At the r²SCAN+U+rVV10 level, CsMnInI4 (P21/m) shows a nearest neighbours (Mn–I) of 2.68 Å, a nearest neighbours (In–I) of 3.39 Å and a nearest neighbours (Cs–I) of 3.75 Å.
At the HSE06 level, Ba5Pt2O9(O2) (C2/c) shows a calculated band gap of 1.1 eV.
At the r²SCAN level, Pd2AuGa8 (C2/m) shows a mean Bader basin volume (Pd) of 18.9 Å³, a mean Bader basin volume (Au) of 22.2 Å³ and a mean Bader basin volume (Ga) of 15.1 Å³.
At the r²SCAN level, Sc6NbO12 (R-3) shows a field gradient Vzz (Sc) of -4.02 ×10²¹ V/m², a field gradient's asymmetry (Sc) of 0.84, a quadrupole coupling size (Sc) of 21.4 MHz, a highest NQR line (Sc) of 4.23 MHz, a field gradient Vzz (Nb) of 7.90 ×10²¹ V/m² and a field gradient's asymmetry (Nb) of 0.00.
At the r²SCAN level, NiPd4Pt2 (Cmmm) shows a magnetic moment of 0.3 μB per atom.
According to r²SCAN, TlCd(NO2)3 (R3) has an energy above hull of 106 meV/atom, a cohesive energy of 3.63 eV/atom, a density of 4.93 g/cm³ and a formation energy with spin-orbit coupling of -0.473 eV/atom.
At the r²SCAN+rVV10 level, InNF (C2/m) shows a gap slope with pressure of -214 meV/GPa, a calculated gap slope with log volume of 1.63 eV, a calculated least direct gap slope with log volume of 4.96 eV and a hydrostatic bulk modulus of 7.6 GPa.
At the r²SCAN level, CsZn2(BO3)Cl2 (R32) shows a quadrupole coupling size (Zn) of 3.35 MHz, a highest NQR line (Zn) of 1.01 MHz, a field gradient Vzz (B) of 2.54 ×10²¹ V/m², a field gradient's asymmetry (B) of 0.00, a quadrupole coupling size (B) of 2.50 MHz and a highest NQR line (B) of 1.25 MHz.
According to r²SCAN, NiZn5 (P-62m) has a formation energy of -0.1 eV per atom.
According to r²SCAN+rVV10, C17H15BrN2O3 (P-1) has a volume of 10 Å³ per atom.
At the r²SCAN level, Mg15Al (P-6m2) shows an interband ε2 (0.5 eV) of 136, an interband ε2 (0.75 eV) of 109, an interband ε2 (1 eV) of 89, an interband ε2 (1.25 eV) of 47, an interband ε2 (1.5 eV) of 24 and an interband ε2 (2 eV) of 9.2.
According to HSE06, Ca2MnWO6 (P21/c) has a sizes of the largest moments within atomic spheres (Mn) of 4.21 μB. Experiment gives Ca2MnWO6 (P21/c) an ordered moment of 4.91 μB (for Mn, 1.9 K, neutron powder diffraction).
According to r²SCAN + spin-orbit coupling, SrZr2F10 (C2/c) has a r2SCAN gap with the coupling of 6.70 eV.
According to r²SCAN+rVV10, Y6SbTe3Se2 (C2/m) has an elastic constant (C44) of 58.0 GPa, an elastic constant (C55) of 58.0 GPa, an elastic constant (C66) of 37.4 GPa, an elastic constant (C15) of -26.9 GPa, an elastic constant (C25) of 27.2 GPa and an elastic constant (C35) of 0.3 GPa.
According to r²SCAN+rVV10, Rb2TlPuSe4 (P2/m) has a nearest neighbours (Pu–Se) of 2.88 Å, a nearest neighbours (Tl–Se) of 2.94 Å and a nearest neighbours (Rb–Se) of 3.36 Å.
According to r²SCAN+rVV10, CsAgUSe3 (Cmcm) has an effective density of valence states at 300 K of 5.3e+19 per cm³, a distance to the next valence band of its spin of 0.04 eV and a distance to the valence top of the other spin of 0.90 eV.
According to r²SCAN shifted to the HSE06 gap, Dy3GaS6 (Cmc21) has a refractive index at long wavelengths of 2.43, an electronic permittivity of 5.89, a refractive index at 589 nm of 2.55, a birefringence at long wavelengths of 0.050, a birefringence at 589 nm of 0.057 and a Abbe number of 15.
At the r²SCAN level, Ba2Pt3RhO12 (R-3m) shows a states at the Fermi level per eV per atom of its element (Ba 5d) of 0.040, a states at the Fermi level per eV per atom of its element (Pt 5d) of 0.38, a states at the Fermi level per eV per atom of its element (Rh 4d) of 0.28 and a states at the Fermi level per eV per atom of its element (O 2p) of 0.26.
According to r²SCAN, La2Pd6Sn (P-3m1) has a volume of 20 Å³ per atom.
At the r²SCAN level, Hf2GeC (P63/mmc) shows a quadrupole coupling size (Ge) of 95.2 MHz, a highest NQR line (Ge) of 15.9 MHz, a field gradient Vzz (C) of 0.18 ×10²¹ V/m² and a field gradient's asymmetry (C) of 0.00.
According to r²SCAN, HoAu2Si2 (I4/mmm) has an interband ε2 (0.5 eV) of 5.5, an interband ε2 (0.75 eV) of 27, an interband ε2 (1 eV) of 29, an interband ε2 (1.25 eV) of 27, an interband ε2 (1.5 eV) of 22 and an interband ε2 (2 eV) of 16.
At the r²SCAN level, Ca2PdPt2 (C2/c) shows a field gradient Vzz (Ca) of 2.09 ×10²¹ V/m², a field gradient's asymmetry (Ca) of 0.66, a quadrupole coupling size (Ca) of 2.06 MHz, a highest NQR line (Ca) of 0.421 MHz, a field gradient Vzz (Pd) of -6.82 ×10²¹ V/m² and a field gradient's asymmetry (Pd) of 0.34.
According to r²SCAN+rVV10, CeAg3Cl8 (R-3m) has a plasma frequency of 0.76 eV, a rms Fermi velocity of 0.94 ×10⁵ m/s, a resistivity times mean free path of 89.3 ×10⁻¹⁶ Ω m², a lowest plasma frequency of 0.46 eV, a highest plasma frequency of 0.87 eV and a resistivity times mean free path along best axis of 68.9 ×10⁻¹⁶ Ω m².
According to r²SCAN, NaCrP2S7 (C2) has a volume of 24 Å³ per atom.